K3Ta2BiO9 [P-3m1] by MACE-MPA-0 (machine-learned potential) -> shear modulus (Hill average) 94.81 GPa, Young's modulus (Hill average) 232.4 GPa, elastic constant C11 263.0 GPa, elastic constant C12 73.79 GPa, elastic constant C13 89.12 GPa, elastic constant C33 241.5 GPa
Zr3S5Se [Cm] by rVV10 (remark: without LO-TO splitting) -> highest zone-center phonon 315 cm⁻¹
Y2Ir2Cd [Immm] by PBEsol -> density of states within about 0.2 eV of the Fermi level 0.632 states/eV per atom, shear modulus (Hill average) 30.53 GPa, Young's modulus (Hill average) 84.41 GPa, Drude plasma energy (mean over directions) 3.387 eV, resistivity times mean free path, ρλ (mean over directions) 16.42 10⁻¹⁶ Ω m², Poisson's ratio (Hill average) 0.382
B3 zinc oxide, -1.6% [110] uniaxial strain by HSE06 (remark: without LO-TO splitting) -> highest zone-center phonon 398 cm⁻¹; vs measured: ZnO (P63mc): highest zone-centre phonon 552 cm⁻¹ (the silent B1 mode, at 10 K, by inelastic neutron scattering, on a single crystal)